DFT results

According to r2SCAN meta-GGA, Sn7Ti3ScSbO16 in P2/m, #10 has a volume of 15.7 Å³ per atom. According to r2SCAN meta-GGA, GaScS3 in Pnma, #62 has a volume of 23.1 Å³ per atom. According to r2SCAN meta-GGA, MgZn5O6 in Cm has a volume of 11.8 Å³ per atom. At the r2SCAN meta-GGA level, Ni2ZrSi2 in I4/mmm, #139 shows a volume of 13.6 Å³ per atom. Experiment gives Ni2ZrSi2 (I4/mmm) a volume of 13.61 Å³/atom (diffraction). At the r2SCAN meta-GGA level, KGd2H2Se2 in P63/mmc shows a volume of 21.9 Å³ per atom. According to r2SCAN meta-GGA, ZnSe in P-3m1, #164 has a volume of 34.1 Å³ per atom. When ZnSe (F-43m) is measured, the volume is 22.55 Å³/atom (diffraction). According to r²SCAN+rVV10, HgSe6S2 in P1, #1 (spin-paired calculation) has a volume of 26.2 Å³ per atom. At the r2SCAN meta-GGA level, Pb4Au3NiLa4 in P-43m, #215 shows a volume of 28.3 Å³ per atom. According to r2SCAN meta-GGA, Ga2Ru2Ge in I4mm, #107 has a volume of 13.9 Å³ per atom. At the r2SCAN meta-GGA level, LiY4AlSi2 in C2/m shows a volume of 23.9 Å³ per atom. According to r²SCAN+rVV10, K2Sn2O3 in Pmna has a volume of 20.5 Å³ per atom. As measured, K2Sn2O3 (R-3m) has a volume of 21.28 Å³/atom (diffraction). At the HSE06 hybrid DFT level, MgZn2O3 in Cc shows a volume of 11.9 Å³ per atom. At the r²SCAN+D4 level, AlGeTe in P-3m1 shows a volume of 28.4 Å³ per atom. At the r²SCAN+rVV10 level, BiLaSrTe in P4/mmm, #123 shows a volume of 36.6 Å³ per atom. According to r2SCAN meta-GGA, GaZnCuNi in F-43m, #216 has a volume of 12.2 Å³ per atom. According to r²SCAN+U+rVV10, Ga3CuO5 in P2_1/m, #11 has a volume of 10.7 Å³ per atom. At the r²SCAN+U level, V2Mo3O12 in P21212 shows a volume of 16.6 Å³ per atom. According to r²SCAN+U, Al4NiBeO8 in Cmc2_1, #36 has a volume of 8.7 Å³ per atom. According to r²SCAN+rVV10, β-InSe in P6_3/mmc, #194 has a volume of 29.4 Å³ per atom. At the r2SCAN meta-GGA level, Ga5CuTi2 in P4/mmm, #123 shows a volume of 14.7 Å³ per atom. At the r²SCAN+rVV10 level, K6Bi2O in C2/m shows a volume of 34.5 Å³ per atom. According to r2SCAN meta-GGA, BeVTi47Ge47 in Pm, #6 has a volume of 15.8 Å³ per atom. At the r2SCAN meta-GGA level, GaZr2SbTe2 in P-4m2 shows a volume of 23.2 Å³ per atom. At the r2SCAN meta-GGA level, Sr4ON in P2/m, #10 shows a volume of 28.1 Å³ per atom. According to r²SCAN+rVV10, IrN4F2 in I4_1/a, #88 has a volume of 14.9 Å³ per atom. At the r2SCAN meta-GGA level, Be4Cu6ThY in P6/mmm, #191 shows a volume of 13.7 Å³ per atom. At the r²SCAN+rVV10 level, ZnGe2I6 in P-3m1, #164 shows a volume of 34.2 Å³ per atom. According to r2SCAN meta-GGA, Ti7WC8 in P63/mmc has a volume of 10.1 Å³ per atom. At the r2SCAN meta-GGA level, Fe3AlN4 in P-4m2 shows a volume of 10.9 Å³ per atom. At the HSE06 hybrid DFT level, Ti8Al15SbO40 in Pm, #6 shows a volume of 10.4 Å³ per atom. At the r2SCAN meta-GGA level, B20 CoSi shows a volume of 10.5 Å³ per atom. According to r2SCAN meta-GGA, Mn3Pt4Al in P4/mmm has a volume of 14.6 Å³ per atom.